Calculated properties

Q: What does r2SCANh give for KBaB5O9 (space group P21/c)?
A: The computed bandgap energy is 6.49 eV.

Task: estimate the GGA-PBE result for body-centered tetragonal niobium dioxide (space group I41/a, tetragonal).
Answer: c-axis length 6.044 Å
In the lab, NbO2 (I41/a) shows a = 13.66, c = 5.964 Å (diffraction).

Task: estimate the PBE0 result for cadmium silicon phosphide (space group I-42d, tetragonal) (on the r2SCAN structure).
Answer: computed bandgap energy 2.66 eV
Experiment gives it a band gap of 2.2 eV (chalcopyrite, 298 K).

Task: estimate the revPBE+D3 result for copper sulfate (space group Pnma, orthorhombic) (remark: of the electrons alone, at long wavelengths).
Answer: n 2.66 and optical birefringence 0.292
Measurements on it find a refractive index of 1.733 (at 589 nm, 298 K).

Task: estimate the PBE+D3 result for yttrium barium copper oxide (space group Pmmm, orthorhombic).
Answer: spin magnetic moment μS on the copper atom 0.00 Bohr magnetons

Q: What does PBE0 give for barium azide (space group P21/m, monoclinic)?
A: The a is 5.474 Å, the b-axis lattice constant is 4.399 Å, the c-axis length is 9.696 Å and the beta is 99.13 deg.
In the lab, it shows a = 5.448, b = 4.399, c = 9.613 Å (single crystal, single-crystal X-ray diffraction, on the paper's own axes).

Q: What does B3LYP give for cooperite (platinum(II) sulfide) (on the r2SCAN structure)?
A: The computed min. direct gap is 2.06 eV.
Measurements on PtS (P42/mmc) find an optical gap of 0.8 eV (300 K, direct).

Q: What does BLYP give for Li3N (space group P6/mmm)?
A: The V/N is 11.1 Å³ per atom.
In experiments on it, the volume is 11.36 Å³/atom (diffraction).